Calculated properties

[HSE06] cubic antiperovskite Ca3SiO: theoretical Eg^dir = 0.524 eV; vs expt.: Ca3SiO (Pnma): band gap = 0.87 eV (powder, diffuse reflectance)
[r2SCAN] Sr4In2C in I41/amd: cell parameter a = 5.296 Å, c-axis lattice parameter = 32.05 Å, calculated density = 4.375 g cm⁻³, ⟨dNN⟩ = 2.860 Å
[SevenNet-0 (machine-learned potential)] Hf2CBi in P63/mmc: lowest optical phonon frequency at Γ (imaginary shown as negative) = 30.45 cm⁻¹
[revTPSS] MoPdNi2Ge2 in P4mm, +5.4% shear strain between [110] and [001]: DOS within ~0.2 eV of EF = 0.840 states/eV per atom
[PBEsol] Cs2KRbSe6 in Cm (remark: without LO-TO splitting): highest Γ-point phonon frequency = 245 cm⁻¹
[PBEsol] HfZrV6Ge4 in Amm2, +2.4% biaxial strain in the (001) plane, other dimensions held: E(ε) − E(0) = 19.21 meV/atom, average in-plane stress (tensile positive) = 8.048 GPa
[r2SCAN] Zr3Ga3Al2 in Pmmm, +1.5% biaxial strain in the (100) plane: maximum first-shell bond length around gallium = 3.222 Å, strain component in the direction normal to (100) = -1.213 %
[r2SCAN] YFeGa in P4/nmm, -1% biaxial strain in the (110) plane: cell parameter a = 4.238 Å, c-axis lattice parameter = 6.188 Å, calculated density = 6.410 g cm⁻³, ⟨dNN⟩ = 2.551 Å, minimum first-shell distance around Ga = 2.420 Å, maximum first-shell bond length around gallium = 2.420 Å